Simulation summary

Calculations on gallium(III) nitride (-2.4% uniaxial deformation along [1-100]) with GFN1-xTB (tight binding) yield a volume per atom of 12.8 A^3/atom. When unstrained GaN (P63mc) is measured, the volume is 11.52 Å³/atom (diffraction).
With LDA, we obtain for Cd2SeTe (P4/mmm) a volume per atom of 24.1 A^3/atom.
With GFN1-xTB (tight binding), we obtain for CuAu-ordered Al0.5Ga0.5As a volume per atom of 22.8 A^3/atom.
With GGA-PBEsol, we obtain for MnNi2Si (P4/mmm) a volume per atom of 11.3 A^3/atom.
With rigid-ion Morse (force field), we obtain for Ba6SiGeO10 (I-42m) (+0.5% biaxial strain in the (110) plane) a volume per atom of 17.4 A^3/atom.
With SevenNet-l3i5 (machine-learned potential), we obtain for Fe3Ge (Pm-3m) a volume per atom of 12.2 A^3/atom. As measured, Fe3Ge (P63/mmc) has a volume of 12.21 Å³/atom (diffraction).
Calculations on SrNiOTe (Cmcm) with CHGNet 0.3.0 (machine-learned potential) (remark: doubtful: it relaxed to a cell whose proportions differ from the given one's by over 8%) yield a volume per atom of 22.5 A^3/atom.
With MACE-MPA-0+D3(BJ) (machine-learned potential), we obtain for HfZr2O6 (I4/mmm) (6 GPa) a volume per atom of 10.8 A^3/atom.
With GGA-PBEsol, we obtain for tantalum mononitride (P-62m) (-2% biaxial strain parallel to (0001)) a volume per atom of 10.9 A^3/atom. As measured, unstrained TaN (P-62m) has a volume of 11.34 Å³/atom (diffraction).
With MACE-MPA-0 (machine-learned potential), we obtain for Na3CuBr4 (P-43m) a volume per atom of 32.7 A^3/atom.
Calculations on Lu3Fe4Sn4 (Immm) with GGA-PBE yield a volume per atom of 20.1 A^3/atom.
Calculations on GeSi2C2Sn (Cm) with PET-OMAD-S (machine-learned potential) yield a volume per atom of 15.0 A^3/atom.
Calculations on AgCuAl2 (Fm-3m) with GGA-PBE yield a volume per atom of 15.2 A^3/atom.
With GFN1-xTB (tight binding), we obtain for ordered Ge0.4Si0.6 (Cm) (1 GPa) a volume per atom of 22.6 A^3/atom.
Calculations on MnFe4 (I4/mmm) (-1% biaxial strain in the (001) plane) with GGA-PBE (remark: doubtful) yield a volume per atom of 11.2 A^3/atom.
Calculations on ordered Ge0.625Sn0.375 (P3m1) (-2% biaxial strain parallel to (11-20)) with PBE+D3 yield a volume per atom of 27.5 A^3/atom.
Calculations on Sc4AlBN6 (P3m1) with GGA-PBEsol yield a volume per atom of 12.3 A^3/atom.
Calculations on Ba2TiTaO6 (P4/mmm) (+1% biaxial strain parallel to (001)) with MACE-MPA-0 (machine-learned potential) yield a volume per atom of 14.0 A^3/atom.
With CHGNet 0.3.0 (machine-learned potential), we obtain for germanium a volume per atom of 23.9 A^3/atom. Measurements on Ge (Fd-3m) find a volume of 22.63 Å³/atom (diffraction).
With MACE-MPA-0 (machine-learned potential), we obtain for ordered Na0.75Li0.25I (P-43m) a volume per atom of 42.8 A^3/atom.
Calculations on Hg2SSe (P3m1) (+0.5% uniaxial strain along [0001]) with Stillinger-Weber (force field) yield a volume per atom of 26.6 A^3/atom.
With r²SCAN, we obtain for Ba2SnTiO6 (Pmm2) a volume per atom of 13.6 A^3/atom.
With LDA, we obtain for Y3C2Br (P-3m1) (+0.75% biaxial strain parallel to (0001)) a volume per atom of 18.7 A^3/atom.
With PET-MAD-S 1.6 (machine-learned potential), we obtain for WTiO4 (I-4m2) (-2% biaxial strain parallel to (001)) a volume per atom of 10.8 A^3/atom.
With PBE+D3, we obtain for B4P3N (P-43m) a volume per atom of 10.1 A^3/atom.
Calculations on PbGe7 (Pmm2) with r²SCAN yield a volume per atom of 24.9 A^3/atom.
Calculations on TiTaC2 (P2/m) (+1.5% uniaxial deformation along [001]) with PET-OMAD-S (machine-learned potential) yield a volume per atom of 10.5 A^3/atom.
Calculations on AuAg2In (P3m1) (-1.2% biaxial strain in the (11-20) plane) with PET-OMat-S (machine-learned potential) yield a volume per atom of 19.7 A^3/atom.
Calculations on zinc-blende AlAs (F-43m) with GFN1-xTB (tight binding) yield a volume per atom of 21.7 A^3/atom. In the lab, it shows a volume of 22.67 Å³/atom (diffraction).
With PBE+D3(BJ), we obtain for LiAuSe (P6_3/mmc) (remark: doubtful: it relaxed to a cell whose proportions differ from the given one's by over 8%) a volume per atom of 18.9 A^3/atom.
With PBE+U, we obtain for LiMnGe2O6 (C222) a volume per atom of 15.2 A^3/atom.
With GGA-PBEsol, we obtain for HfSiC2 (P6_3mc) (+1.5% uniaxial deformation along [11-20]) a volume per atom of 13.1 A^3/atom.